Simulation summary

At the HSE06 level, L21 GaNi2V shows a volume of 12.4 Å³ per atom. As measured, it has a volume of 12.23 Å³/atom (diffraction).